Simulation summary

Q: What does r2SCAN+D3(BJ) give for K3RbSe2Br6Cl6 in R3m?
A: The density is 3.348 g/cm³, the mean distance to the nearest neighbour is 2.689 Å, the lattice constant a is 7.180 Å, the lattice constant c is 35.09 Å, the mean distance from K to its 9 nearest neighbours is 3.532 Å and the mean distance from Rb to its 9 nearest neighbours is 3.540 Å.

Task: estimate the r²SCAN result for a (010)-oriented surface of WHfO4 in Cmmm (thickness t = 13.9 Å).
Answer: work function 3.24 eV

Q: What does r2SCAN+D3(BJ) give for a (111)-oriented surface of fluorite-type LuH2 in Fm-3m (thickness t = 8.7 Å)?
A: The density of states within about 0.2 eV of the Fermi level is 0.130 states/eV per atom.

Q: What does HSE06@PBE give for a (010)-oriented surface of AlGaInN3 in Cm (thickness t = 4.9 Å)?
A: The ionization potential is 5.87 eV.

Task: estimate the r2SCAN+D3(BJ) result for a film with its surfaces parallel to the (001) planes of Al2CuMg (around 7 angstroms thick, outermost aluminum swapped out for thallium).
Answer: work function 4.25 eV

Q: What does r2SCAN+D4 give for Si substituting for Sb in In3AsSb2 in Cm (under +2.25% of biaxial strain in the (001) plane, 1 in 10) (remark: doubtful: it includes the strain energy of another functional's geometry)?
A: The substitution energy is 1.31 eV.

Q: What does r²SCAN give for the (100) surface of LaCoSi in P4/nmm (10.0 Å film)?
A: The work function is 2.85 eV.
When LaCoSi (P4/nmm) is measured, the work function is 2.7 eV.

Q: What does HSE06 give for a (010)-oriented surface of brookite TiO2 (thickness t = 13.9 Å)?
A: The calculated smallest direct gap is 3.786 eV.
Experiment gives bulk TiO2 (brookite, Pbca) a band gap of 3.2 eV (direct).